DFT results

At the HSE06+BSE level, beta-cristobalite SiO2 in I-42d (+1.6% biaxial strain in the (001) plane, other dimensions held) shows a lowest direct exciton binding energy of 1.387 eV and an index of refraction n at a wavelength of 589 nm accounting for electron-hole attraction of 1.540. Experiment gives unstrained SiO2 (amorphous, silica glass) a refractive index of 1.459 (fibre). Experiment gives unstrained SiO2 (α-quartz, P3121) an exciton binding energy of 0.6 eV (single crystal, approximate, absorption edge minus first exciton peak).
According to PET-MAD-S 1.6 (machine-learned potential), Ti2NbCu6 in P6/mmm has a formation enthalpy of -0.06 eV/atom.
At the rVV10 level, SeF4 in P21 (0.5 GPa) shows a theoretical energy gap of 4.44 eV.
According to HSE06+D3(BJ), SiSTe in R-3m (-0.75% biaxial strain in the (0001) plane) has a density of states within about 0.2 eV of the Fermi energy of 0.253 states/eV per atom.
At the SevenNet-l3i5 (machine-learned potential) level, Al2PdIr2FeTi2 in P-4m2 shows a softest optical mode frequency at q = 0 (negative if unstable) of 25.10 1/cm.
At the r2SCAN meta-GGA level, CdPbO3 in R-3 shows a volume of 14.0 Å^3/atom.
According to MACE-MPA-0 (machine-learned potential), MgBa3O4 in Pm-3m has a Voigt–Reuss–Hill shear modulus of 41.31 GPa, a Young's modulus (Voigt–Reuss–Hill average) of 103.8 GPa, a highest Γ-point phonon frequency of the simulation cell of 287.7 1/cm, a Poisson's ratio (Voigt–Reuss–Hill average) of 0.257, a longitudinal sound speed in the polycrystalline material of 4.898 km s⁻¹ and a polycrystalline shear wave velocity of 2.802 km s⁻¹.
At the DFT (PBEsol) level, La3YSc2Se3S3 in Cm shows a softest optical mode frequency at q = 0 (negative if unstable) of 90.53 1/cm.
At the DFT (PBEsol) level, LiRbBr2 in Immm (-0.75% strain applied along the [100] axis) (remark: without LO-TO splitting) shows an ω_max(Γ) of 373 1/cm.
At the SG4 level, Al3CuNiCo in Amm2 shows a volume of 12.3 Å^3/atom.
According to PET-OMAD-S (machine-learned potential), Cu4PtRh in P4/mmm has a formation enthalpy of -0.01 eV/atom.
At the r2SCAN meta-GGA level, GaIn5As3PSb2 in P1 shows a volume of 29.0 Å^3/atom.
At the r2SCAN meta-GGA level, half-Heusler FeNbSb (biaxial ε∥ = -1%, (001) plane) shows a softest optical mode frequency at q = 0 (negative if unstable) of 203.9 1/cm, a direction-averaged lattice contribution to the thermal conductivity at 300 K of 32.17 W/(m K), a κph(300 K) perpendicular to the c axis of 32.67 W/(m K), a lattice thermal conductivity κL along c at 300 K of 31.17 W/(m K) and a κl,avg (300 K, no isotope scattering) of 32.52 W/(m K). Experiment gives unstrained FeNbSb (F-43m) a thermal conductivity of 17 W/(m K) (polycrystal, 295 K) and a thermal conductivity of 17.3 W/(m K) (polycrystal, 99% dense, 295 K, less the electrons' part, laser flash).
At the DFT (PBEsol) level, La2SrS2H4 in I4/mmm (fixed SrAc2S2H4 cell) shows a softest optical mode frequency at q = 0 (negative if unstable) of 69.98 1/cm.
At the r2SCAN+D3(BJ) level, Au2BrI in P-421m shows a formation enthalpy of -0.24 eV/atom.
At the r2SCAN meta-GGA level, In2GaPBi2 in P3m1 shows a density of 6.495 g/cc, a mean NN distance of 2.667 Å, a unit cell dimension a of 4.473 Å, a c lattice constant of 11.04 Å and an average distance from the Bi site to its 4 nearest neighbors of 2.801 Å.
According to r2SCAN meta-GGA, AlAgO2 in Pna21 (+4.5% axial strain along [001] at fixed cross-section) has a mean NN distance of 1.933 Å, a shortest O–neighbor distance in the first coordination shell of 1.774 Å and a largest O–ligand distance in the first coordination shell of 1.786 Å.
According to PBEsol+DMFT, Ni5Pt in P-6m2 (biaxial ε∥ = +1.5%, (0001) plane) has a long-time d-shell moment in the paramagnet (maximum over sites) of 0.431 μB, a largest instantaneous d-shell magnetic moment of 1.050 μB and a ratio of the quasiparticle effective mass to the band mass of 2.495.
At the AM05 level, Cu3Au-type InNi3 (-1.2% strain applied along the [001] axis) shows a density of states within about 0.2 eV of the Fermi energy of 1.079 states/eV per atom, a mean magnitude of the group velocity on the Fermi surface of 2.247 10⁵ m/s, a spin polarization near EF of -46.69 % and a maximum site-projected spin moment of 0.256 μB.
According to HISS, Cu3Mg2P in R-3m has a theoretical energy gap of 0.00 eV.
According to PET-OMat-S (machine-learned potential), Mn8SeTe7 in P3m1 (remark: not the ground state) has an elastic modulus C44 of 10.25 GPa, a Poisson's ratio (Voigt–Reuss–Hill average) of 0.377, a longitudinal sound speed in the polycrystalline material of 3.337 km s⁻¹, a polycrystalline shear wave velocity of 1.481 km s⁻¹ and a θD from the mean sound velocity of 157.6 K.
According to r2SCAN+SOC, WSi5C6 in P3m1 has a formation enthalpy of -0.14 eV/atom.
At the DFT-LDA level, AgMgCa2 in Cmmm shows a volume of 25.4 Å^3/atom.
According to DFT (PBEsol), Mg3Ca in Pm-3m (remark: without LO-TO splitting) has an ω_max(Γ) of 225 1/cm.
At the DFT (PBEsol) level, MgCN2 in Pnma shows a volume of 10.5 Å^3/atom.
At the HSE06 hybrid DFT level, KNaCl2 in R-3m shows a density of 2.048 g/cc, a mean NN distance of 2.947 Å, a unit cell dimension a of 4.222 Å, a c lattice constant of 20.96 Å and an average distance from the Na site to its 6 nearest neighbors of 2.892 Å. In the lab, Na0.5K0.5Cl (alloy, Fm-3m) shows a density of 2.0368 g/cm³ (directly measured bulk density, includes Schottky defects).
At the HSE06 hybrid DFT level, Sr2Au4ZnAgAl4 in C2/m (at 2 GPa) shows a volume of 20.6 Å^3/atom.
At the r2SCAN meta-GGA level, NiAs-type ScTe shows a θD from the mean sound velocity of 281.9 K.
According to DFT (PBEsol), Al4InSb2P3 in Cm has a formation enthalpy of -0.30 eV/atom.
According to PET-MAD-S 1.6 (machine-learned potential), In5GaSb6 in P-4m2 has a formation enthalpy of -0.23 eV/atom.
At the optB88-vdW level, Al3MgBa in I-4m2 (+2% strain applied along the [100] axis) shows a density of states within about 0.2 eV of the Fermi energy of 0.374 states/eV per atom, a strain energy of 2.178 meV per atom and a uniaxial stress (+ tensile, − compressive) of 1.337 GPa.
According to r2SCAN meta-GGA, NaYRuH6 in F-43m (-1.6% biaxial strain in the (111) plane) (remark: without LO-TO splitting) has an ω_max(Γ) of 1903 1/cm.